Calculated properties

r2SCAN gives Y4Cu3Al5 [C2/m] a bulk modulus of 87 GPa.

PBE predicts that Na3AlN2 [Ibam] has a volume of 14.5 Å³/atom.

PBE predicts that RbTaN2 [I-42d] has a volume of 20.2 Å³/atom.

PBE predicts that K2Au2TeSe [P-62m] has a volume of 32.5 Å³/atom.

r²SCAN+U predicts that Mn4Fe6O13 [I-43m] has a net moment of 0.00 μB/atom.

PBE predicts that 2H-WTe2 [P63/mmc] has a calculated band gap of 1.00 eV. Measurements on WTe2 (6-layer polytype, Pmn21) find a band gap of 0.03 eV (film, doped, 2 layers, 10 K, ARPES).

r²SCAN+rVV10 predicts that Rb2LiBr3 [Cmcm] has an energy of formation of -1.90 eV/atom.

r2SCAN gives Ta2VO6 [Pnnm] a largest atomic moment of 2.03 μB, a magnetisation of 0.00 T and a lead of parallel spins over the best other order of -35 meV per magnetic atom.

HSE06 gives KC2N3 [R3] a calculated band gap of 3.60 eV.

HSE06 gives PbGeTe2 [R3m] a calculated band gap of 1.06 eV.

r²SCAN+U predicts that Ba2FeGe2O7 [P-421m] has an energy of formation of -2.42 eV/atom.

r2SCAN gives EuIrSi3 [I4mm] a calculated band gap of 0.00 eV.

the RPA on the volume (on PBEsol's orbitals) predicts that Li3Ga(BO3)2 [P-1] has a volume by the RPA of 9.76 Å³ per atom. Experimentally, it has a volume of 9.46 Å³/atom (diffraction).

HSE06 gives Li2MgZrO4 [P2/c] a calculated least direct gap of 6.24 eV.

r²SCAN+rVV10 predicts that FeGaN2 [I-42d] has a density of 5.67 g/cm³, an energy above competing phases of 57 meV/atom and a cohesive energy of 4.78 eV/atom.

r2SCAN gives K2P3 [Fmmm] a net moment of 0.00 μB/atom.